First-principles data

Crystal, Symmetry, Method, Average volume per atom [Å3/atom], lab value
Al2Ba3As4, Pnma, HSEsol, 28.5, -
ordered Mg0.5Cd0.5Se, I-42d, r²SCAN+rVV10, 27.1, -
AlNi2Sc6, Immm, DFT (r2SCAN), 19.8, -
Zn3Rh2Ba, P6/mmm, DFT (r2SCAN), 18.9, -
ZnSmPO, R-3m, DFT (r2SCAN), 17.2, -
In2GeTe, I-42d, HSE06+D3, 31.2, -
LiCoN, Pnma, DFT (r2SCAN), 10.1, -
Ti3W, P21/m, DFT (r2SCAN), 16.8, -
Ag2MgGeTe4, I-4, r²SCAN+rVV10, 31.4, -
langasite-type SNGS, -, hybrid DFT (HSE06), 13.2, -
Bi4SnIn4, I4/m, r²SCAN+rVV10, 28.7, -
silver tin diselenide, I41/amd, r²SCAN+rVV10, 22.7, -
Lu2Ba3O6, I4/mmm, r²SCANh, 17.9, -
Ga3Ni4Sc2, Cmce, DFT (r2SCAN), 14.2, -
NiGeTeO6, P-31c, r²SCAN+U, 10.6, -
ordered In0.75Al0.25As, P-43m, hybrid DFT (HSE06), 26.9, -
H-lanthanum borate, -, DFT (r2SCAN), 12.9, volume = 12.86 Å³/atom (diffraction)
AlIn2N3, Cmc21, HSEsol, 13.2, -
RuTa8, I4/mmm, r²SCAN+rVV10, 17.3, -
Heusler InCu2Ce, -, DFT (r2SCAN), 19.2, volume = 19.57 Å³/atom (diffraction)
ordered Hg0.25Cd0.75Se, P-43m, r²SCAN+rVV10, 28.5, -
Mo2WO6, P42/mnm, r²SCANh, 11.5, -
Pd3Ge4, R-3m, r²SCAN+rVV10, 17.2, -
RhCaAs2, Cmcm, r²SCAN+rVV10, 19.8, -